DFT results

Within HSE06 hybrid DFT, Ba4Au2CuAgAs4 (space group Imm2) is found to have a density of states within about 0.4 eV of the Fermi energy of 0.035 states/eV per atom and an energy relative to the composition-weighted average of Ba2AuCuAs2 and Ba2AuAgAs2 in their P-6m2 forms of -2.187 meV/atom. Pd5LiAs (space group P4/mmm) was studied in DFT-LDA (remark: doubtful), where its density of states within about 0.2 eV of the Fermi energy equals 0.482 states/eV per atom. Within r2SCAN meta-GGA, TiMn2Ga (space group Fm-3m) (-2.4% biaxial strain in the (001) plane) (remark: doubtful; without LO-TO splitting) is found to have a highest-frequency Γ mode without LO–TO splitting of 253 cm-1. VFeCoGe (space group F-43m) (on the lattice of VFeCoSi) was studied in PBEsol+SOC, where its density of states within about 0.2 eV of the Fermi energy equals 0.540 states/eV per atom, its maximum site-projected spin moment equals 1.009 μ_B and its max. abs. orbital moment on a single atom equals 0.024 μ_B. Within HSE06 hybrid DFT, SnCu2BeSe2S2 (space group C2) is found to have a formation energy of -0.6 eV per atom. Within GFN1-xTB (tight binding), ordered Ga0.6Al0.4P0.2As0.8 (space group R3m) is found to have a lowest optical phonon frequency at Γ (imaginary shown as negative) of 38.21 cm-1. Within HSE06 hybrid DFT, TiNiB4 (space group Cmmm) is found to have a computed band-gap energy of 0.0 eV. Within HISS+SOC, Lu2O2Te (space group P-3m1) (on the lattice of Lu2O2Se) is found to have a computed smallest direct gap of 1.461 eV. GaSbSSe3 (space group P1) was studied in PET-OMat-S+D3(BJ) (machine-learned potential), where its formation energy equals -0.3 eV per atom. ordered PtSe0.5S0.5 (space group Fmmm) (uniaxially strained by -1.5% along [100]) was studied in r2SCAN meta-GGA, where its cell volume per atom equals 20 Å³/atom. Within DFT (PBEsol), BeAg2SnS4 (space group I-42m) is found to have a c33 of 105.0 GPa, a c44 of 28.90 GPa, a Poisson's ratio νH in the Hill approximation of 0.355, a longitudinal sound velocity vl (polycrystalline) of 4.577 km s⁻¹, a speed of sound (shear waves, polycrystal) of 2.168 km s⁻¹ and a Debye temperature derived from elastic moduli of 265.3 K. CdZr2Mg2 (space group I4/mmm) was studied in optB86b-vdW, where its cell volume per atom equals 22 Å³/atom. Within MACE-MPA-0 (machine-learned potential), Ca2MgN2 (space group C2/m) (-0.5% biaxial strain in the (001) plane) is found to have a cell volume per atom of 17 Å³/atom. As measured, unstrained GaInO3 (P63/mmc) has a volume of 11.42 Å³/atom (diffraction). GaInO3 (space group Cmc2_1) (uniaxially strained by +0.75% along [100]) was studied in rVV10, where its cell volume per atom equals 13 Å³/atom. Within r2SCAN+rVV10, HfWSe4 (space group C2/m) is found to have a volumetric mass density of 8.304 g/cc, an average nearest-neighbor distance ⟨dNN⟩ of 2.581 angstrom, a cell parameter a of 13.89 angstrom, a length of lattice vector b of 3.532 angstrom, a unit cell dimension c of 6.131 angstrom and a conventional-cell β of 115.6 degrees. Within MACE-MPA-0+D3(BJ) (machine-learned potential), SiH3Br (space group Cmc21) (at 2 GPa) is found to have a cell volume per atom of 15 Å³/atom. As measured, MnSb2O6 (P-31m) has a volume of 12.16 Å³/atom (298 K, diffraction). rosiaite-type MnSb2O6 was studied in rMS-RPBEl, where its cell volume per atom equals 13 Å³/atom. Within HSE06 hybrid DFT, ScGd3O (space group Pm-3m) (biaxial ε∥ = +1.2%, (001) plane) (remark: not the ground state) is found to have a computed band-gap energy of 0.0 eV. Cs2TeF4Br2 (space group I4/mmm) was studied in r2SCAN meta-GGA (remark: doubtful), where its average electron effective mass equals 0.81 m_0. Nb3HfC4 (space group Pm-3m) was studied in DFT (PBEsol), where its bulk resistivity at room temperature equals 19 μΩ·cm. Al2LaSi2 (space group P-3m1) (biaxial ε∥ = +2%, (0001) plane) was studied in r2SCAN meta-GGA, where its lowest optical phonon frequency at Γ (imaginary shown as negative) equals 130.6 cm-1. Within DFT (PBEsol), RhCsF6 (space group R-3) (remark: without LO-TO splitting) is found to have a highest-frequency Γ mode without LO–TO splitting of 631 cm-1. SnAlAu2Sr (space group Imm2) was studied in r2SCAN meta-GGA, where its volumetric mass density equals 8.892 g/cc, its average nearest-neighbor distance ⟨dNN⟩ equals 2.732 angstrom, its cell parameter a equals 4.493 angstrom, its length of lattice vector b equals 4.546 angstrom, its unit cell dimension c equals 11.47 angstrom and its ⟨dNN⟩ (Al site, 5-fold coordination) equals 2.628 angstrom. Within SOGGA, AgCd3 (space group Cmmm) is found to have a density of states within about 0.2 eV of the Fermi energy of 0.277 states/eV per atom and an avg. Fermi velocity vF of 11.11 10⁵ m/s.